DFT results

Task: estimate the DFT (PBE) result for K4BeP2 (R-3m).
Answer: volume 33 Å³ per atom
Experimentally, it has a volume of 32.36 Å³/atom (diffraction).

Q: What does DFT (PBEsol) give for tetragonal BaTiO3 (P4mm) (at 4 GPa)?
A: The relative permittivity εr (electronic contribution, averaged over directions) is 6.483 and the direction-averaged n(0) is 2.546.
As measured, BaTiO3 (P4mm) at ambient pressure has an electronic permittivity of 5.4 and a refractive index of 2.39 (single crystal, wavelength not explicitly stated).

Q: What does AM05 give for Fe2CoPd (P4/mmm)?
A: The density of states within about 0.2 eV of the Fermi energy is 0.968 states/eV per atom, the mean Fermi speed is 3.650 10⁵ m/s, the spin polarization ratio near the Fermi energy is -66.41 % and the largest local magnetic moment (spin contribution) is 2.758 Bohr magnetons.

Task: estimate the CHGNet 0.3.0 (machine-learned potential) result for delta-tungsten mononitride (P-6m2) (-0.5% biaxial strain in the (11-20) plane) (remark: without LO-TO splitting).
Answer: top zone-centre optical mode 305 cm^-1

Task: estimate the DFT-LDA result for GaAlNP (P3m1) (-2% biaxial strain in the (0001) plane).
Answer: volume 14 Å³ per atom

Task: estimate the optB88-vdW result for TlTi5S8 (C2/m).
Answer: density of states within about 0.4 eV of the Fermi energy 0.641 states/eV per atom

Q: What does PBE+U give for SrAl2HfO6 (I-42m)?
A: The hole eff. mass (directional harmonic avg.) is 0.994 m0.

Q: What does DFT (PBEsol) give for Ti3Co3GeSi2 (P-62m)?
A: The compression modulus is 196 GPa.

Q: What does DFT (PBEsol) give for ordered Zr0.5Ti0.5N (P4/mmm) (at 6 GPa)?
A: The density of states within about 0.2 eV of the Fermi energy is 0.400 states/eV per atom and the mean Fermi speed is 7.487 10⁵ m/s.

Q: What does DFT-LDA give for MnPt2Al (Fm-3m)?
A: The density of states within about 0.2 eV of the Fermi energy is 0.528 states/eV per atom, the mean Fermi speed is 5.959 10⁵ m/s, the spin polarization ratio near the Fermi energy is -20.71 % and the largest local magnetic moment (spin contribution) is 3.600 Bohr magnetons.

Task: estimate the HSE06@PBE result for Al2B2N3As (Pmm2) (at 4 GPa).
Answer: theoretical band gap Eg 1.4 eV

Q: What does DFT (PBEsol) give for CdHgSe2 (P3m1)?
A: The density ρ is 6.859 g cm⁻³, the ⟨dNN⟩ is 2.642 Å, the a-axis lattice constant is 4.322 Å, the lattice parameter c is 7.049 Å and the average nearest-neighbor distance at the 4-coordinate Se site is 2.646 Å.

Q: What does DFT (PBEsol) give for 19H-carborundum (+3% uniaxial strain along [0001])?
A: The theoretical band gap Eg is 1.7 eV.
Experiment gives unstrained SiC (6H, P63mc) a band gap of 3.02 eV.

Task: estimate the PBE+D3(BJ) result for ordered Hf0.5Zr0.5Se2 (C2/m) (+0.5% biaxial strain in the (100) plane) (remark: without LO-TO splitting).
Answer: top zone-centre optical mode 235 cm^-1

Task: estimate the optB88-vdW result for MnPS3 (manganese thiophosphate) (C2/m) (+1.6% biaxial strain in the (001) plane).
Answer: theoretical lowest direct bandgap 1.195 eV
Measurements on unstrained MnPS3 (monoclinic, C2/m) find an optical gap of 3.0 eV.

Q: What does SCAN give for NaHHf2O5 (Cm) (remark: doubtful: it includes the strain energy of another functional's geometry)?
A: The heat of formation is -3.0 eV atom⁻¹.